As measured, ScNbO4 (P2/c) has a band gap of 4.8 eV (monoclinic wolframite-type, powder, UV-vis diffuse reflectance).
Task: estimate the HSE06 hybrid DFT result for wolframite-type ScNbO4 (P2/c).
Answer: calculated band gap 5.1 eV

Task: estimate the HSE06 hybrid DFT result for the zirconium tantalum silicide ZrTaSi (I4/mmm, #139).
Answer: calculated band gap 0.0 eV

Q: What does HSE06 hybrid DFT give for CoCu8 (I4/mmm)?
A: The calculated band gap is 0.0 eV.

Task: estimate the HSE06 hybrid DFT result for SrGeF (R3̄m, #166).
Answer: calculated band gap 1.1 eV

Q: What does r2SCAN meta-GGA give for the cesium potassium gold arsenide CsKAuAs (Ama2, #40)?
A: The calculated band gap is 1.4 eV.

Experimentally, FeAs2 (Pnnm) has a band gap of 0.2 eV (marcasite/loellingite type, 300 to 550 K, thermal gap, from slope Eg/2kT, resistivity vs temperature).
Task: estimate the HSEsol result for FeAs2 (Pnnm) (remark: doubtful: the k-points may have missed a band edge, or a crossing of bands).
Answer: calculated band gap 1.2 eV

Task: estimate the MGGAC result for Ga2Al2BAs5 (R3m) (+1.5% biaxial strain in the (10-10) plane).
Answer: calculated band gap 0.9 eV

Task: estimate the SCAN0 result for ordered In₀.₂₅Al₀.₇₅P₀.₅Sb₀.₅ (Cm, #8).
Answer: calculated band gap 2.1 eV

Task: estimate the HSE06 hybrid DFT result for MgTaAu2 (I4/mmm) (on the lattice of MgTaIr2).
Answer: calculated band gap 0.0 eV

Q: What does HSE06 hybrid DFT give for ordered InSn₀.₅Ge₀.₅Se₂ (P2/m, #10)?
A: The calculated band gap is 0.0 eV.

Q: What does HISS give for Be₂PN₃ (Cmc2₁, #36)?
A: The calculated band gap is 7.1 eV.

In the lab, unstrained LiTaO3 (R3c) shows a band gap of 4.53 eV (powder, diffuse reflectance).
Task: estimate the SCAN0 result for ferroelectric LiTaO₃ (R3c, #161) (+1.6% biaxial strain in the (10-10) plane).
Answer: calculated band gap 6.3 eV

As measured, unstrained AgAlO2 (3-layer polytype, R-3m) has a band gap of 3.2 eV (powder, diffuse reflectance).
Task: estimate the WC result for α-AgAlO₂ (-1.5% uniaxial strain along [1-100]).
Answer: calculated band gap 1.4 eV

Q: What does HSE06 hybrid DFT give for Li₂InBS₄ (I4̄, #82)?
A: The calculated band gap is 4.1 eV.

Q: What does SCAN0 give for ordered CsK₀.₅Rb₀.₅PtC₂ (Cm, #8) (-1% biaxial strain in the (010) plane)?
A: The calculated band gap is 2.5 eV.

Measurements on unstrained GeS2 (amorphous) find an optical gap of 3.15 eV.
Q: What does HSE06 hybrid DFT give for GeS2 (Fdd2) (+1.6% uniaxial strain along [010])?
A: The calculated band gap is 3.6 eV.

Q: What does DD-RSH-CAM give for PbGe₂Br₆ (C2/m, #12)?
A: The calculated band gap is 3.5 eV.

Q: What does HSE06 hybrid DFT give for the silver indium gallium telluride Ag₃In₂GaTe₆ (C2, #5)?
A: The calculated band gap is 0.6 eV.

Measurements on unstrained GeTe (distorted rock salt, R3m) find a band gap of 0.6 eV.
Q: What does mBEEF give for alpha-GeTe (R3m) (+1% biaxial strain in the (0001) plane) (remark: doubtful: the cell may not be fully relaxed)?
A: The calculated band gap is 0.6 eV.

Q: What does HSE06 hybrid DFT give for RaAuTeF (P4/nmm, #129)?
A: The calculated band gap is 1.3 eV.

Q: What does MN12-L give for BaMgS₂O₈ (R3̄, #148) (-1.2% biaxial strain in the (10-10) plane)?
A: The calculated band gap is 7.0 eV.

Task: estimate the HSE06 hybrid DFT result for PtNiCu₂ intermetallic (P4/mmm, #123).
Answer: calculated band gap 0.0 eV

Q: What does vdW-DF-C09 give for TiSnTaSe6 (P3m1) (+2% biaxial strain in the (10-10) plane)?
A: The calculated band gap is 0.0 eV.

Task: estimate the DD-r2SCANH result for PNS (I2₁2₁2₁, #24).
Answer: calculated band gap 4.3 eV

Task: estimate the r2SCAN meta-GGA result for Sn2HfSiO8 (Imm2).
Answer: calculated band gap 2.8 eV

Q: What does HSE06 hybrid DFT give for TbAgTe2 (P-421m) (at 1 GPa) (remark: doubtful: the cells may be in different spin or electronic states, so their differences needn't come from the stated change)?
A: The calculated band gap is 1.6 eV.

Q: What does PBE0+SOC give for Ca₆SSe₃Te₂ (C2/m, #12)?
A: The calculated band gap is 3.0 eV.

Q: What does MS-PBEl give for the barium aluminum tantalum oxide Ba₂AlTaO₆ (Pmmm, #47) (on the lattice of Pb2AlTaO6)?
A: The calculated band gap is 1.0 eV.

Task: estimate the PBEsol+DMFT result for B19 TiPt (Pmma, #51) (+1.5% uniaxial strain along [001]).
Answer: calculated band gap 0.0 eV

Task: estimate the HSE06 hybrid DFT result for the barium cadmium calcium selenide Ba₂CdCaSe₄ (P2/m, #10).
Answer: calculated band gap 2.3 eV

Q: What does HSE06 hybrid DFT give for LaPtGe₂Si (I4mm, #107)?
A: The calculated band gap is 0.0 eV.

Q: What does r2SCAN meta-GGA give for ordered SrMgSi₀.₅Ge₀.₅ (Pmc2₁, #26)?
A: The calculated band gap is 0.3 eV.